First-principles data

| Compound | Space group | Case | Theory | Result | experiment |
|---|---|---|---|---|---|
| YRu2P2 | I4/mmm | on the lattice of YRu2Ge2 | PBEsol | mean distance to the nearest neighbour 2.565 Å; mean distance from the P site to its 5 nearest neighbours 2.437 Å | - |
| AlB2-type NbB2 | P6/mmm | +1% biaxial strain in the (11-20) plane | CHGNet 0.3.0 (machine-learned potential) | energy relative to the unstrained cell 1.343 meV/atom; mean in-plane stress, positive in tension 2.268 GPa | - |
| defect chalcopyrite CdGa2S4 | I-4 | - | PBEsol | volume 22.1 Å³ per atom | volume = 22.37 Å³/atom (diffraction) |
| VNb2N3 | P-6m2 | - | PBEsol | resistivity times mean free path, ρλ (along c) 89.35 10⁻¹⁶ Ω m² | - |
| sphalerite-type CdTe | - | +2% biaxial strain in the (001) plane, other dimensions held | GW (G0W0 from PBEsol) | theoretical band gap 1.13 eV | unstrained CdTe (F-43m): band gap = 1.51 eV (single crystal, 300 K, optical absorption) |
| RhO2 | P42/mnm | - | PBE | density of states within about 0.2 eV of the Fermi level 0.609 states/eV per atom | - |
| MgZnSe2 | R3m | - | HSE06@PBE | theoretical smallest direct gap 2.635 eV | - |
| BeZn2S2Se | P3m1 | -1.5% biaxial strain in the (0001) plane | LDA | theoretical smallest direct gap 1.788 eV | - |